Computed values

X1-lanthanum oxyorthosilicate | HSE06, of the electrons alone, at long wavelengths | linear birefringence: 0.036 | real part of the refractive index: 1.851; vs lab value: refractive index = 1.875 (at 589 nm, greatest principal value)
CuCdIn4 (P4/mcc) | r2SCAN | volume per atom: 22.2 Å³/atom
bismuth oxyselenide (Bi2O2Se) (I4/mmm) | r2SCAN | conduction-band effective mass: 0.19 m₀; vs lab value: electron mass = 0.13 m_e (in the basal plane, Shubnikov-de Haas oscillations)
NbSi (Fm-3m), without spin polarization | r2SCAN | formation energy per atom: -0.23 eV/atom